Computed values

GaFeCo2 in #123 by HSE06 hybrid DFT → min. optical phonon freq. at Γ (imag. as negative) 148.5 cm^-1
Mn2InGa in P4/mmm by DFT (PBEsol) → min. optical phonon freq. at Γ (imag. as negative) 105.6 cm^-1
C2HgN2S2 in #12 by r2SCAN+D3(BJ) → min. optical phonon freq. at Γ (imag. as negative) 30.41 cm^-1
RhRuLa2Ge2 in #115 by DFT (PBEsol) → min. optical phonon freq. at Γ (imag. as negative) 91.23 cm^-1, phonon-limited basal-plane resistivity at 300 K 67.72 μΩ cm, phonon resistivity ρph parallel to c at T = 300 K 44.13 μΩ cm, λep 0.436, electronic MFP λe (T = 300 K) 4.993 nm
PdKLiH2 in #107 by PET-OMAD-S (machine-learned potential) → min. optical phonon freq. at Γ (imag. as negative) 50.25 cm^-1
HfZrS3Te in #156, -0.5% biaxial strain parallel to (0001) by rVV10 → min. optical phonon freq. at Γ (imag. as negative) 17.72 cm^-1
Co2MnMg in #123 by r2SCAN meta-GGA → min. optical phonon freq. at Γ (imag. as negative) 190.3 cm^-1
rutile SnO2, +1.2% biaxial strain parallel to (110) by r2SCAN meta-GGA → min. optical phonon freq. at Γ (imag. as negative) 131.8 cm^-1, lattice thermal conductivity at 300 K, averaged over x, y and z 39.48 W/mK, phonon thermal conductivity κph in the plane normal to c at 300 K 33.86 W/mK, c-axis κ_lat at 300 K 50.71 W/mK, directionally averaged lattice thermal conductivity at 300 K without isotope scattering 41.48 W/mK; vs experiment: unstrained SnO2 (P42/mnm): thermal conductivity = 0.302 W/(cm K) (ceramic, 310.5 K, 98 wt% SnO2, bulk density 6.56 g/cm3), thermal conductivity = 98 W/(m K) (along c, 300 K); unstrained SnO2 (rutile, P42/mnm): thermal conductivity = 55 W/(m K) (in the basal plane)
CdBa2Te2F2 in #115 by HSE06 hybrid DFT → min. optical phonon freq. at Γ (imag. as negative) 50.34 cm^-1
RuNb4 in #69 by DFT (PBEsol) → min. optical phonon freq. at Γ (imag. as negative) 82.28 cm^-1
Ni2NbSi3 in #115, constrained to the VNi2Si3 lattice by SevenNet-l3i5 (machine-learned potential) → min. optical phonon freq. at Γ (imag. as negative) 144.9 cm^-1
VTiSi in #129, [100] axis strained uniaxially by +1% by MACE-MPA-0 (machine-learned potential) → min. optical phonon freq. at Γ (imag. as negative) 152.8 cm^-1
NiCo2Mo3 in #187, constrained to the Mo3Ru2Ni lattice by DFT (PBEsol) → min. optical phonon freq. at Γ (imag. as negative) 65.14 cm^-1
ZnMg3S2Te2 in #25 by DFT (PBEsol) → min. optical phonon freq. at Γ (imag. as negative) 38.65 cm^-1, ε∞ (isotropic average) 5.665, directionally averaged long-wavelength refractive index 2.380
CaCs2S2 in #72 by r2SCAN meta-GGA → min. optical phonon freq. at Γ (imag. as negative) 27.88 cm^-1, ε∞ (isotropic average) 3.305, directionally averaged long-wavelength refractive index 1.818
CuPd in #12, constrained to the PdAu lattice by PET-MAD-S 1.6 (machine-learned potential) → min. optical phonon freq. at Γ (imag. as negative) 69.36 cm^-1
Mg5Ti3 in #47 by r2SCAN meta-GGA → min. optical phonon freq. at Γ (imag. as negative) 144.9 cm^-1
MgCaGe in #129 by DFT (PBEsol) → min. optical phonon freq. at Γ (imag. as negative) 107.0 cm^-1
Sc2HfIr2 in P-3m1, +2.25% uniaxial strain along [11-20] by PET-MAD-S 1.6 (machine-learned potential) → min. optical phonon freq. at Γ (imag. as negative) 112.3 cm^-1
Zn2Cu2Ca3P4 in #164, [0001] axis strained uniaxially by -4.5% by DFT (PBEsol) → min. optical phonon freq. at Γ (imag. as negative) 60.79 cm^-1
Sc2S2Se in Immm by DFT (PBEsol) → min. optical phonon freq. at Γ (imag. as negative) 69.69 cm^-1, ε∞ (isotropic average) 9.225, directionally averaged long-wavelength refractive index 3.037
MgSiO3 post-perovskite by PET-OMat-S (machine-learned potential) → min. optical phonon freq. at Γ (imag. as negative) 192.9 cm^-1
Be2GeSiP4 in #82 by DFT (PBEsol) → min. optical phonon freq. at Γ (imag. as negative) 153.1 cm^-1, lattice thermal conductivity at 300 K, averaged over x, y and z 68.12 W/mK, phonon thermal conductivity κph in the plane normal to c at 300 K 69.02 W/mK, c-axis κ_lat at 300 K 66.34 W/mK, directionally averaged lattice thermal conductivity at 300 K without isotope scattering 76.27 W/mK
Al3AuMg3Si2 in #189 by DFT (PBEsol) → min. optical phonon freq. at Γ (imag. as negative) 114.3 cm^-1, phonon-limited basal-plane resistivity at 300 K 21.06 μΩ cm, phonon resistivity ρph parallel to c at T = 300 K 14.97 μΩ cm, λep 0.315, electronic MFP λe (T = 300 K) 10.92 nm